How well do first-principles methods describe TiAl3-type TaGa3?

### Volume
| source | value | notes |
|---|---|---|
| LDA | 15 Å³/atom | calculated |
| MACE-MPA-0 (machine-learned potential) | 15.68 Å³/atom | calculated |
| TPSS | 15.58 Å³/atom | calculated |
| PBEsol | 15.39 Å³/atom | calculated |
| PET-OMAD-S (machine-learned potential) | 15.4 Å³/atom | calculated |
| r2SCAN | 15.55 Å³/atom | calculated |
| PET-MAD-S 1.6 (machine-learned potential) | 15.45 Å³/atom | calculated |
| vdW-DF | 16.95 Å³/atom | calculated |
| r²SCAN+rVV10 | 15.4 Å³/atom | calculated |
| SevenNet-l3i5 (machine-learned potential) | 16.09 Å³/atom | calculated |
| vdW-DF-cx | 15.54 Å³/atom | calculated |
| optB88-vdW | 16.28 Å³/atom | calculated |
| PBE | 16.07 Å³/atom | calculated |
| PET-OMat-S (machine-learned potential) | 16.03 Å³/atom | calculated |
| lab | 16.05 Å³/atom | diffraction |

### Lattice constant a
| source | value | notes |
|---|---|---|
| PBEsol | 3.777 Å | calculated |
| PBE | 3.831 Å | calculated |
| lab | 3.79 Å | diffraction |
| lab | 3.796 Å | D022 |

### Lattice constant c
| source | value | notes |
|---|---|---|
| PBEsol | 8.633 Å | calculated |
| PBE | 8.755 Å | calculated |
| lab | 8.704 Å | D022 |
| lab | 8.94 Å | diffraction |